Al3MoO6 [R3], temperature: 300, grain: 20 | Boltzmann equation in PET-OMat, on a structure that the potential relaxed and DFT didn't | direction-averaged κL for 20 nm grains at room temperature from the phonon BTE with an MLIP: 4.51 W/(m·K)
LuSbS3 [Pnma] | r²SCAN+rVV10 | calculated bandgap: 1.4 eV
LiAlSi3C4 [Pmn2_1], carriers: holes | a thermal average over PBEsol's bands (fitted to HSE06's) | HSE06 hole conductivity mass m*_cond: 0.604 m_e
BaLaGa3O7 [Cmm2] | r2SCAN | total magnetic moment per atom: 0.0 μB/atom
Be4GeTe5 [P3m1] | r²SCAN+rVV10 | total magnetic moment per atom: 0.0 μB/atom
W4Re3CN2 [P3m1] | Meep, on r²SCAN | extinction ratio of the wire grid at 365 nm: 56.8 dB | transmittance of the wire-grid polariser at a wavelength of 365 nm: 56 %
BaPbV2O7 [Cc] | HSE06 | calculated direct gap Eg^dir: 4.30 eV
ZnAu2O4 [C2/m] | r2SCAN | total magnetic moment per atom: 0.0 μB/atom
ZnAs2Cl2 [P2/m] | Meep, on r²SCAN with the gap of HSE06 | extinction ratio of the wire grid at 193 nm: 29.7 dB | transmittance of the wire-grid polariser at a wavelength of 193 nm: 29 %
Li5AgB6C6 [R-3m] | r2SCAN | calculated direct gap Eg^dir: 0.41 eV
Zn2GeSiN4 [I-4], temperature: 300, carriers: electrons, doping: 19 | AMSET in r²SCAN with spin-orbit coupling | AMSET electron drift mobility at room temperature: 642 cm²/Vs | AMSET thermopower at n = 10¹⁹ cm⁻³ and T = 300 K: -129 μV/K | n-type PF_max at room temperature calculated with AMSET: 5.4 μW/(cm K²)
KDy2CuO4 [P6_3/mmc] | r²SCAN+U | calculated density: 6.52 g/cm3 | E_hull (compound itself excluded from the hull): 31 meV per atom
CaCo2Sb2O8 [Cmc2_1], double counting: following, bands: pbesol, kelvin: 600, wavelength: 633 | PBEsol+DMFT at 600 K with no U on the anions | Eg (paramagnetic, DMFT optics): 1.0 eV | DMFT-calculated reflectivity R at λ = 633 nm: 13 % | DMFT absorption coefficient at 633 nm: 1.0 per μm | E(α = 5 μm⁻¹) in DMFT (insulator): 2.8 eV | DMFT-calculated solar absorptivity at a film thickness of 200 nm: 21 %
Cu3AgP8 [P1] | r2SCAN | heat of formation: -0.1 eV atom⁻¹
ZrTi4InGaC3 [R3m] | r2SCAN | compression modulus: 150 GPa
YCoGe2 [Cmcm] | r2SCAN | heat of formation: -0.6 eV atom⁻¹
Sr2PaP3 [C2/c] | r²SCAN+rVV10 | mean atomic volume: 26 Å3/atom
Nb2O3F3 [C2/c] | r2SCAN | current spin polarisation (positive for majority spin): 69 % | lowest intraband plasma frequency over all polarization directions: 2.34 eV | largest principal plasma frequency: 3.48 eV | ρ × λ: 25.9 10⁻¹⁶ Ω m² | best-axis ρλ product: 19.7 10⁻¹⁶ Ω m² | (ρλ)_max (worst axis): 38.5 10⁻¹⁶ Ω m²
ScMgB4 [Immm] | r2SCAN | calculated density: 3.17 g/cm3 | E_hull (compound itself excluded from the hull): 5 meV per atom | cohesive energy: 5.62 eV atom⁻¹ | DOS(EF): 0.17 per eV per atom
Ba2CaBi2 [I-42d] | r²SCAN+rVV10 | calculated bandgap: 0.0 eV
ThBiSb [P4/nmm] | r²SCAN+rVV10 | calculated density: 10.15 g/cm3 | E_hull (compound itself excluded from the hull): -16 meV per atom | cohesive energy: 4.74 eV atom⁻¹ | DOS(EF): 0.32 per eV per atom
Cu2MgSiTe4 [I-42m] | HSE06 | calculated bandgap: 1.6 eV
ScPt2Sn [Fm-3m] | r2SCAN | mean atomic volume: 18 Å3/atom [measured: volume 17.28 Å³/atom (diffraction)]
Ga2Rh4O9 [P-3c1] | HSE06 | calculated direct gap Eg^dir: 2.89 eV | calculated electronic band gap Eg with SOC included: 2.84 eV | calculated density: 7.56 g/cm3 | E_hull (compound itself excluded from the hull): 51 meV per atom